Calculated properties

Within LDA (VWN), Al1 Mn1 Pt2 in Cmmm (+3% equibiaxial strain in (010)) (remark: not the ground state) is found to have a calculated bandgap of 0.0 eV.
Within HSE06+D3, H1 Rh1 S2 in Pmn2₁ is found to have a calculated bandgap of 1.5 eV.
Cd1 S3 Se1 Zn3 in Cm was studied in PBEsol, where its ⟨dNN⟩ (Cd site, 4-fold coordination) equals 2.508 Å.
C₁₀H₄N₄S₄ in P2₁/c (external pressure of 6 GPa) was studied in LDA, where its calculated direct band gap equals 1.392 eV. Measurements on C10H4N4S4 (P21/c) at ambient pressure find an optical gap of 2.61 eV (powder, diffuse reflectance).
indium(III) antimonide in Cmcm (external pressure of 2 GPa) was studied in r2SCAN, where its density of electronic states g(E) within roughly 0.4 eV on either side of the Fermi level equals 0.328 states/eV per atom.
Within HSE06, Ga1 Ni9 Sc2 in P4/mmm (-2.4% equibiaxial strain in (001)) (remark: doubtful: the cells may be in different spin or electronic states, so their differences needn't come from the stated change) is found to have a density of electronic states g(E) within roughly 0.4 eV on either side of the Fermi level of 0.290 states/eV per atom, a degree of spin polarisation around EF of -43.70 %, a largest on-site spin moment of 0.598 μ_B, an E_strain of 7.930 meV atom⁻¹ and a mean in-plane stress (negative in compression) of -4.079 GPa.
Ba2CoOsO6 in P4/mmm (P4/mmm order with 33% unlike pairs) was studied in LDA (remark: doubtful: it includes the strain energy of another functional's geometry), where its configurational energy (Fm3̄m ordering taken as zero) equals 26.06 meV atom⁻¹.
Within r2SCANh, Ba1 Hf1 O6 Pb2 in P4mm is found to have a calculated direct band gap of 2.491 eV.